Simulation summary

## cubic intermetallic NbRh3 in Pm-3m, #221
DFT (PBE) results
formation energy from the elements: -0.54 eV/atom

## cubic YRhSb (yttrium rhodium antimonide) in F-43m, #216
DFT (r2SCAN) results
formation energy from the elements: -1.05 eV/atom

## tetragonal intermetallic TcAuAl2 in P4/mmm, #123
DFT (r2SCAN) results
formation energy from the elements: -0.48 eV/atom

## hexagonal Hf4CS in P-6m2, #187
DFT (r2SCAN) results
formation energy from the elements: -0.96 eV/atom

## rhombohedral KNdTe2 (potassium neodymium telluride) in R-3m, #166
r²SCAN+rVV10 results
formation energy from the elements: -1.68 eV/atom

## cubic Li2SrCaH6 (lithium strontium calcium hydride) in Fm-3m, #225
DFT (r2SCAN) results
formation energy from the elements: -0.58 eV/atom

## monoclinic Nb4WTe2S2 in Cm, #8
r²SCAN+rVV10 results
formation energy from the elements: -0.56 eV/atom

## LaZn3P3 in P63/mmc
r²SCAN+rVV10 results
formation energy from the elements: -0.74 eV/atom

## orthorhombic LaOSe in Cmce, #64
DFT (r2SCAN) results
formation energy from the elements: -2.84 eV/atom

## trigonal intermetallic Na3Ce2Th in P-3m1, #164
DFT (r2SCAN) results
formation energy from the elements: 0.09 eV/atom

## monoclinic intermetallic VPd6Pt3 in Pm, #6
DFT (r2SCAN) results
formation energy from the elements: -0.21 eV/atom

## calcite-type MgCO3
DFT (r2SCAN) results
formation energy from the elements: -2.21 eV/atom
measured: formation enthalpy = -1095.8 kJ/mol, or -2.2714 eV/atom (magnesite, 298.15 K)

## tetragonal ThFe2Si2 (thorium iron silicide) in I4/mmm, #139, NSP calculation
DFT (r2SCAN) results
formation energy from the elements: -0.51 eV/atom

## CsZrTe2 in R-3m
r²SCAN+rVV10 results
formation energy from the elements: -1.17 eV/atom

## cubic CaHfF6 (calcium hafnium fluoride) in Fm-3m, #225
DFT (r2SCAN) results
formation energy from the elements: -4.14 eV/atom

## orthorhombic CaPtGe (calcium platinum germanide) in Pnma, #62
DFT (PBE) results
formation energy from the elements: -0.91 eV/atom

## hexagonal ScAlCS in P6_3mc, #186
DFT (r2SCAN) results
formation energy from the elements: -1.09 eV/atom

## Mg2SnO4 in P4122
DFT (r2SCAN) results
formation energy from the elements: -2.51 eV/atom

## trigonal Ca2H3Br in P-3m1, #164
DFT (r2SCAN) results
formation energy from the elements: -1.09 eV/atom

## Ti3N2S in P4/nmm
DFT (r2SCAN) results
formation energy from the elements: -1.73 eV/atom

## monoclinic intermetallic WIr2 in C2/c, #15
DFT (r2SCAN) results
formation energy from the elements: -0.24 eV/atom

## tetragonal intermetallic ZrCuAu in I4mm, #107
DFT (r2SCAN) results
formation energy from the elements: -0.38 eV/atom

## tetragonal GdCoP2 (gadolinium cobalt phosphide) in P4/nmm, #129
DFT (r2SCAN) results
formation energy from the elements: -1.08 eV/atom

## U2RuC2 in I4/mmm, no spin
DFT (r2SCAN) results
formation energy from the elements: -0.28 eV/atom

## B2 AuCd in Pm-3m, #221
DFT (r2SCAN) results
formation energy from the elements: -0.21 eV/atom
measured: formation enthalpy = -37.8 kJ/mol

## LiAlO2 in Fd-3m
DFT (r2SCAN) results
formation energy from the elements: -2.96 eV/atom
measured: LiAlO2 (P41212): formation enthalpy = -1190 kJ/mol (298 K, Kubaschewski's thermochemical tables)

## monoclinic SnGeO2 in P2_1, #4
vdW-DF3-opt2 results
formation energy from the elements: -1.37 eV/atom

## w-AlN
DFT (r2SCAN) results
formation energy from the elements: -1.63 eV/atom
measured: formation enthalpy = -318 kJ/mol (hexagonal, 298.15 K)

## vacancy-ordered double perovskite Cs2TeBr6
rev-vdW-DF2 results
formation energy from the elements: -1.14 eV/atom

## trigonal Ta6N2H in P-31m, #162
DFT (r2SCAN) results
formation energy from the elements: -0.66 eV/atom

## tetragonal ScNi2Si2 (scandium nickel silicide) in I4/mmm, #139
DFT (r2SCAN) results
formation energy from the elements: -0.81 eV/atom

## rhombohedral Tl2CuRhCl6 (thallium copper rhodium chloride) in R3, #146
DFT (r2SCAN) results
formation energy from the elements: -0.96 eV/atom